When Li2SnF6 (P-31m) is calculated with r2SCAN+rVV10, the V/N is 10.4 A^3/atom. When CdBaSb (No. 36) is calculated with r2SCAN, the net magnetic moment μ is 0.00 μ_B/atom. When AuBi2LiSe4 (No. 15) is calculated with HSE06, the computed E_g (direct) is 1.59 eV. We ran r2SCAN on MnTe (manganese telluride) (No. 8) and found that its net magnetic moment μ is 0.00 μ_B/atom. Measurements on HgBaS2 (Pmc21) find a density of 5.92 g/cm³ (measured density). When HgBaS2 (No. 26) is calculated with r2SCAN, the mass density is 5.87 g/cc, the energy relative to competing phases is -31 meV per atom and the atomisation energy per atom is 3.49 eV atom⁻¹. We ran r2SCAN on Mn2SmBaO5 (No. 123) and found that its V/N is 13.2 A^3/atom. When LuO(OH) (lutetium oxyhydroxide) (No. 31) is calculated with HSE06, the net magnetic moment μ is 0.00 μ_B/atom. When WTiTlO5F (No. 46) is calculated with PBEsol, the mass density is 6.43 g/cc. When CsTaB2O6 (Pmn21) is calculated with r2SCAN, the mass density is 4.90 g/cc, the energy relative to competing phases is -19 meV per atom and the atomisation energy per atom is 6.60 eV atom⁻¹. Experimentally, TiCl3 (trigonal) has a formation enthalpy of -721.7 kJ/mol (298 K). When TiCl3 (titanium trichloride) (No. 12) is calculated with r2SCAN+U+rVV10, the E_f is -1.90 eV atom⁻¹. We ran r2SCAN+rVV10 on ZnBaSbF (No. 129) and found that its shear modulus μ is 21 GPa and its elastic modulus is 55 GPa. When TiMnPt (P4/nmm) is calculated with r2SCAN (remark: the magnetic order is undecided), the maximum on-site magnetic moment is 3.93 Bohr magnetons, the spontaneous magnetization is 0.11 T, the absolute value of the spin polarization at E_F is 12 % and the energy of the lowest non-ferromagnetic order relative to the ferromagnetic state is -208 meV per magnetic atom. When Re2NaO6 (No. 225) is calculated with r2SCAN, the net magnetic moment μ is 0.00 μ_B/atom. We ran r2SCAN on Zn4KSbAs2 (No. 166) and found that its net magnetic moment μ is 0.00 μ_B/atom. When Rb2SnTeO6 (P-31c) is calculated with r2SCAN, the V/N is 16.8 A^3/atom. When Cs2GeTe3 (No. 12) is calculated with r2SCAN+rVV10, the E_f is -0.76 eV atom⁻¹. Measurements on Ba(N3)2 (P21/m) find a bulk modulus of 42 GPa. When Ba(N3)2 (P21/m) is calculated with r2SCAN+rVV10, the B_0 is 42 GPa. When Bi2Th3Te5 (I-43m) is calculated with r2SCAN+rVV10, the net magnetic moment μ is 0.08 μ_B/atom. When PaCl4F (No. 9) is calculated with r2SCAN+rVV10, the mass density is 3.81 g/cc, the energy relative to competing phases is 1 meV per atom and the atomisation energy per atom is 4.69 eV atom⁻¹. We ran r2SCAN on PbSO4 (lead sulfate) (No. 121) and found that its computed E_g (direct) is 4.88 eV. Measurements on CaCO3 (R-3c) find a formation enthalpy of -1207.6 kJ/mol (298 K). When CaCO3 (calcium carbonate) (No. 11) is calculated with r2SCAN+rVV10, the E_f is -2.46 eV atom⁻¹. When Mo2CaNa4S6 (No. 12) is calculated with r2SCAN, the V/N is 22.4 A^3/atom. We ran r2SCAN on ZnBaH4 (No. 11) and found that its net magnetic moment μ is 0.00 μ_B/atom. We ran PBE on CuBS2 (No. 115) and found that its E_f is -0.26 eV atom⁻¹. We ran PBE on Cu3VSe4 (I-42m) and found that its computed band gap is 0.00 eV. We ran LDA on Bi2IrRhTi2 (No. 115) (compare: mixture) and found that its DFT-LDA atomic volume is 19.55 A^3/atom and its E_f (LDA) is -0.497 eV atom⁻¹. Experimentally, TaB (Cmcm) has a volume of 11.21 Å³/atom (diffraction). We ran PBE on TaB (tantalum monoboride) (No. 62) and found that its V/N is 11.4 A^3/atom. In the lab, Ir2Np (Fd-3m) shows an ordered moment of 0.6 μB (polycrystal, for Np, 237Np Mössbauer hyperfine field). We ran r2SCAN on C15 Ir2Np and found that its maximum on-site magnetic moment is 3.59 Bohr magnetons, its spontaneous magnetization is 0.77 T, its absolute value of the spin polarization at E_F is 47 % and its energy of the lowest non-ferromagnetic order relative to the ferromagnetic state is 19 meV per magnetic atom. We ran r2SCAN on Mg2YB6 (No. 51) and found that its mass density is 3.59 g/cc, its atomisation energy per atom is 5.34 eV atom⁻¹ and its DOS at E_F is 0.11 per eV per atom. We ran r2SCAN on Al6Fe6Ti (No. 191) and found that its computed band gap is 0.00 eV. We ran r2SCAN+U on Cr3O5 (No. 2) and found that its net magnetic moment μ is 0.00 μ_B/atom. We ran r2SCAN on Hg6Sm7Si2 (No. 65) and found that its V/N is 25.6 A^3/atom.